1. cubic BiAgCs₂Cl₆: a calculation of effective masses (r2SCAN on HSE06+D3's structure, without spin-orbit coupling) ⟨mh*⟩ (r²SCAN) 0.46 m_0, DOS effective mass of electrons mde 0.97 m_0, minimum directional electron effective mass 0.38 m_0, largest principal value of the conduction-band effective mass tensor 0.38 m_0, splitting between the lowest and next conduction bands at the conduction band minimum 2.04 eV, hole DOS mass 1.19 m_0
2. tetragonal ThLa₂O₄Te (P4/mmm): a calculation of effective masses (r2SCAN on HSE06's structure, without spin-orbit coupling) ⟨mh*⟩ (r²SCAN) 0.67 m_0, DOS effective mass of electrons mde 0.73 m_0, minimum directional electron effective mass 0.65 m_0, largest principal value of the conduction-band effective mass tensor 1.17 m_0, splitting between the lowest and next conduction bands at the conduction band minimum 0.35 eV, hole DOS mass 4.27 m_0
3. orthorhombic AuLi₃Se₂ (Ibam): a calculation of effective masses (r2SCAN on HSE06's structure, without spin-orbit coupling) ⟨mh*⟩ (r²SCAN) 0.78 m_0, DOS effective mass of electrons mde 0.62 m_0, minimum directional electron effective mass 0.39 m_0, largest principal value of the conduction-band effective mass tensor 0.54 m_0, splitting between the lowest and next conduction bands at the conduction band minimum 0.50 eV, hole DOS mass 1.21 m_0
4. YInS2 (R-3m): DFT-r2SCAN ⟨mh*⟩ (r²SCAN) 0.32 m_0, DOS effective mass of electrons mde 2.36 m_0, minimum directional electron effective mass 0.75 m_0, largest principal value of the conduction-band effective mass tensor 1.21 m_0, splitting between the lowest and next conduction bands at the conduction band minimum 0.14 eV, hole DOS mass 0.37 m_0
5. pyrite-type CdS₂: a calculation of effective masses (r2SCAN on HSE06's structure, without spin-orbit coupling) ⟨mh*⟩ (r²SCAN) 0.58 m_0, DOS effective mass of electrons mde 2.36 m_0, minimum directional electron effective mass 0.64 m_0, largest principal value of the conduction-band effective mass tensor 0.64 m_0, splitting between the lowest and next conduction bands at the conduction band minimum 0.87 eV, hole DOS mass 1.50 m_0
6. monoclinic WPbO₄ (P2/c): a calculation of effective masses (r2SCAN on HSE06's structure, without spin-orbit coupling) ⟨mh*⟩ (r²SCAN) 0.82 m_0, DOS effective mass of electrons mde 3.13 m_0, minimum directional electron effective mass 1.03 m_0, largest principal value of the conduction-band effective mass tensor 4.09 m_0, splitting between the lowest and next conduction bands at the conduction band minimum 0.58 eV, hole DOS mass 1.05 m_0
7. Ba3In2WO9 (P-3m1): a calculation of effective masses (r2SCAN on HSE06's structure, without spin-orbit coupling) ⟨mh*⟩ (r²SCAN) 2.96 m_0, DOS effective mass of electrons mde 9.36 m_0, minimum directional electron effective mass 1.55 m_0, splitting between the lowest and next conduction bands at the conduction band minimum 0.45 eV, hole DOS mass 6.70 m_0, mh* along the lightest direction 2.00 m_0
8. rhombohedral LaTlO₂ (R3̄m): a calculation of effective masses (r2SCAN on HSE06's structure, without spin-orbit coupling) ⟨mh*⟩ (r²SCAN) 0.77 m_0, DOS effective mass of electrons mde 2.12 m_0, minimum directional electron effective mass 0.48 m_0, largest principal value of the conduction-band effective mass tensor 3.15 m_0, splitting between the lowest and next conduction bands at the conduction band minimum 2.55 eV, hole DOS mass 1.76 m_0
9. tetragonal MgSrS₄ (I422): a calculation of effective masses (r2SCAN on HSE06+D3's structure, without spin-orbit coupling) ⟨mh*⟩ (r²SCAN) 0.53 m_0, DOS effective mass of electrons mde 1.94 m_0, minimum directional electron effective mass 0.42 m_0, largest principal value of the conduction-band effective mass tensor 1.23 m_0, splitting between the lowest and next conduction bands at the conduction band minimum 1.30 eV, hole DOS mass 0.69 m_0
10. trigonal Mg₅CaP₄ (P3̄m1): a calculation of effective masses (r2SCAN on HSE06's structure, without spin-orbit coupling) ⟨mh*⟩ (r²SCAN) 0.44 m_0, DOS effective mass of electrons mde 2.23 m_0, minimum directional electron effective mass 0.33 m_0, largest principal value of the conduction-band effective mass tensor 15.77 m_0, splitting between the lowest and next conduction bands at the conduction band minimum 0.47 eV, hole DOS mass 0.64 m_0
11. anatase (TiO₂): a calculation of effective masses (r2SCAN on HSE06's structure, without spin-orbit coupling) ⟨mh*⟩ (r²SCAN) 1.71 m_0, DOS effective mass of electrons mde 0.94 m_0, minimum directional electron effective mass 0.46 m_0, largest principal value of the conduction-band effective mass tensor 4.25 m_0, splitting between the lowest and next conduction bands at the conduction band minimum 0.72 eV, hole DOS mass 4.25 m_0; vs observed: hole mass = 0.8 m_e (anatase, 298 K), electron mass = 1 m_e (anatase, single crystal)
12. trigonal Mg₃As₂: a calculation of effective masses (r2SCAN on HSE06's structure, without spin-orbit coupling) ⟨mh*⟩ (r²SCAN) 0.32 m_0, DOS effective mass of electrons mde 0.72 m_0, minimum directional electron effective mass 0.25 m_0, largest principal value of the conduction-band effective mass tensor 0.34 m_0, splitting between the lowest and next conduction bands at the conduction band minimum 3.73 eV, hole DOS mass 0.60 m_0
13. wurtzite GaN (P63mc): a calculation of effective masses (r2SCAN on HSE06's structure, without spin-orbit coupling) ⟨mh*⟩ (r²SCAN) 1.52 m_0, DOS effective mass of electrons mde 0.19 m_0, minimum directional electron effective mass 0.18 m_0, largest principal value of the conduction-band effective mass tensor 0.20 m_0, splitting between the lowest and next conduction bands at the conduction band minimum 2.46 eV, hole DOS mass 2.54 m_0; vs observed: hole mass = 0.6 m_e (300 K), electron mass = 0.2 m_e (wurtzite)
14. rhombohedral HgCaO₂ (R3̄m): a calculation of effective masses (r2SCAN on HSE06's structure, without spin-orbit coupling) ⟨mh*⟩ (r²SCAN) 1.56 m_0, DOS effective mass of electrons mde 0.80 m_0, minimum directional electron effective mass 0.36 m_0, largest principal value of the conduction-band effective mass tensor 1.05 m_0, splitting between the lowest and next conduction bands at the conduction band minimum 3.78 eV, hole DOS mass 2.82 m_0
15. rhombohedral WMgPb₂O₆ (R3): a calculation of effective masses (r2SCAN on HSE06's structure, without spin-orbit coupling) ⟨mh*⟩ (r²SCAN) 0.86 m_0, DOS effective mass of electrons mde 2.29 m_0, minimum directional electron effective mass 1.14 m_0, largest principal value of the conduction-band effective mass tensor 1.61 m_0, splitting between the lowest and next conduction bands at the conduction band minimum 0.00 eV, hole DOS mass 1.91 m_0
16. Sr2ZnWO6 (I4/m): a calculation of effective masses (r2SCAN on HSE06's structure, without spin-orbit coupling) ⟨mh*⟩ (r²SCAN) 1.11 m_0, DOS effective mass of electrons mde 3.77 m_0, minimum directional electron effective mass 1.40 m_0, largest principal value of the conduction-band effective mass tensor 2.57 m_0, splitting between the lowest and next conduction bands at the conduction band minimum 0.64 eV, hole DOS mass 6.45 m_0